According to r2SCAN+U, monoclinic RhCo16Sr7O32 [Pm] has a bulk modulus of 165 GPa. At the r2SCAN level, tetragonal TiZr3Pb4O12 [I4mm] shows a volume of 14.2 Å³/atom. At the r2SCAN level, triclinic Si2As2H7 [P-1] shows a volume of 16.3 Å³/atom. According to r2SCAN's bands with HSE06's correction to the gap (with spin-orbit coupling), Sc2ZnSe4 spinel (temperature: 300, carriers: electrons, doping: 19) has a calculated band gap with spin-orbit coupling of 0.85 eV. As measured, Sc2ZnSe4 (Fd-3m) has a band gap of 1.35 eV (powder, diffuse reflectance). At the r2SCAN level, monoclinic Sc14K4S21 [C2/m] shows a density of 2.81 g/cm³, an energy above competing phases of 9 meV/atom, a cohesive energy of 5.26 eV/atom and a states at Fermi level of 0.26 per eV per atom. At the r2SCAN+rVV10 level, monoclinic MnCs2Se2 [P2/m] shows a calculated band gap of 1.63 eV. According to the study of doping limits (r2SCAN, against HSE06's band edges), hexagonal CuLuO2 [P6_3/mmc] has a p-type doping limit above the valence-band top of -0.19 eV and a n-type doping limit below the conduction-band bottom of 1.67 eV. According to r2SCAN+rVV10, monoclinic AsTeSe [C2/m] has a density of 5.52 g/cm³, an energy above competing phases of 38 meV/atom and a cohesive energy of 2.80 eV/atom. According to DD-r2SCANH with spin-orbit coupling, delafossite AlCuO2 [R-3m] has an excess of the least direct gap over the band gap by DD-r2SCANH of 0.45 eV. At the r2SCANh level, triclinic W7AlCa7Sr16SbO48 [P1] shows a static dielectric constant of 24.2. At the r2SCAN level, the (-221) facet of triclinic TcY6CaSi8O28 [P1] (remark: may be polar) shows a surface energy of 1.21 J/m2. At the r2SCAN level, the (11-20) facet of rhombohedral WAcN3 [R3c] shows an ionization energy of 5.01 eV. According to r2SCAN+U, the (10-11) facet of trigonal Ti2Ni2K2O7 [P-31m] has an ionization energy of 3.75 eV. According to PBEsol, PtInSi4P3 [P1] has a density of 5.20 g/cm³ and an energy above competing phases of 128 meV/atom. At the r2SCAN level, cubic Ni16Sm6Si7 [Fm-3m] (remark: 4f moments left out; the magnetic order is undecided) shows a largest atomic moment of 0.28 μB, a magnetisation of 0.09 T, a size of the spin polarisation at Fermi level of 16 % and a lead of parallel spins over the best other order of 4 meV per magnetic atom. According to HSE06, trigonal Ba3Ga3Ge2NbO14 [P321] has a calculated band gap of 5.05 eV.